Computed values

crystal & symmetry & system & theory & remark & result & expt. \\
\hline
In₇P₂As₂Sb₃ & I4̄m2, #119 & - & PET-MAD-S 1.6 (machine-learned potential) & - & shear modulus (VRH average) 24.38 GPa; VRH Young's modulus 63.27 GPa; stiffness matrix element C11 89.12 GPa; stiffness matrix element C12 24.78 GPa; stiffness matrix element C13 41.67 GPa; stiffness matrix element C33 74.16 GPa & - \\
Au-Cu compound Au₃Cu & P4/mmm, #123 & - & HSE & - & enthalpy of formation 0.0 eV atom⁻¹ & Au3Cu (phase not stated): formation enthalpy -16.1 kJ/mol (298 K) \\
MgAl4As4Se & R3m & - & HSE & - & enthalpy of formation -0.8 eV atom⁻¹ & - \\
LiCu₂PSe₄ & I4̄2m, #121 & - & r²SCANh & - & calculated band-gap energy 1.9 eV & - \\
Al2CO & I-42d & - & GGA-PBEsol & - & volume per atom 11 Å3/atom & - \\
Ti-Ru compound Ti₄Ru & I4/m, #87 & - & PET-MAD-S 1.6 (machine-learned potential) & - & shear modulus (VRH average) 58.18 GPa; VRH Young's modulus 152.0 GPa; stiffness matrix element C11 212.3 GPa; stiffness matrix element C12 95.05 GPa; stiffness matrix element C13 82.16 GPa; stiffness matrix element C33 236.9 GPa & - \\
Si₂CGe & Fmm2, #42 & -1.6% strain applied along the [001] axis & r²SCAN & - & volume per atom 16 Å3/atom & - \\
CdHgS₂ (cadmium mercury sulfide) & I4̄2d, #122 & - & PBEsol+D3(BJ) & - & enthalpy of formation -0.5 eV atom⁻¹ & - \\
SnPbSi₂Te₆ & P312, #149 & - & rVV10 & - & electronic density of states near the Fermi level (within about 0.4 eV) 0.458 states/eV per atom; shear modulus (VRH average) 7.08 GPa; VRH Young's modulus 19.40 GPa; highest Γ-point phonon frequency of the simulation cell 432.4 cm^-1; Poisson's ratio (Voigt–Reuss–Hill average) 0.371 & - \\
YSnN₂ (yttrium tin nitride) & R3̄m, #166 & - & HSE & - & Debye temperature (elastic) 434.1 K & - \\
B1 TiC & - & ε = +1.5% along [001], all other strain components zero & DFT-LDA & - & lowest zone-centre optic mode frequency (negative when imaginary) 514.1 cm^-1 & - \\
CsBiS2 & R-3m & - & r²SCAN & - & enthalpy of formation -0.9 eV atom⁻¹ & - \\
KHBrI & Pm, #6 & - & PET-MAD-S 1.6 (machine-learned potential) & - & volume per atom 38 Å3/atom & - \\
MgHgCdS₃ (magnesium mercury cadmium sulfide) & Imm2, #44 & - & r²SCAN+D3(BJ)-ATM & - & enthalpy of formation -0.9 eV atom⁻¹ & - \\
WC-type NbN & - & - & TM & - & electronic density of states near the Fermi level (within about 0.2 eV) 0.102 states/eV per atom & - \\
BaCaSn₂O₆ (barium calcium tin oxide) & Imm2, #44 & - & SevenNet-0+D3(BJ) (machine-learned potential) & without LO-TO splitting & highest-frequency Γ mode without LO–TO splitting 725 cm^-1 & - \\
MoTeS4 & P2/m & - & DFT-LDA & - & calculated band-gap energy 0.0 eV & - \\
Y₃AlGeO₈ & Cm, #8 & - & r²SCAN & - & volume per atom 13 Å3/atom & - \\
MgCd₄O₅ (magnesium cadmium oxide) & I4/m, #87 & (100)-plane biaxial strain: -2% & r²SCAN & - & volume per atom 12 Å3/atom & - \\
Al4CO4 & Cmc21 & -1% uniaxial strain along [010] & PET-MAD-S 1.6 (machine-learned potential) & - & volume per atom 12 Å3/atom & unstrained Al4CO4 (Cmc21): volume 12.46 Å³/atom (diffraction) \\
pyrite-type SnO₂ & Pa3̄, #205 & sheared by +0.75% between the [110] and [001] axes & PET-MAD-S 1.6 (machine-learned potential) & - & lowest zone-centre optic mode frequency (negative when imaginary) 107.4 cm^-1 & - \\
InGa₃P₃Sb & P3m1, #156 & 1 GPa & r²SCAN & without LO-TO splitting & highest-frequency Γ mode without LO–TO splitting 371 cm^-1 & - \\
W-Mo compound W₃Mo₅ & Im3̄m, #229 & - & GGA-PBEsol & - & electronic density of states near the Fermi level (within about 0.2 eV) 0.559 states/eV per atom & - \\
Hf-V-Pd compound Hf₅VPd₄ & Cmmm, #65 & - & r²SCAN & - & average bond length from Hf to its 8 closest atoms 2.903 Å & - \\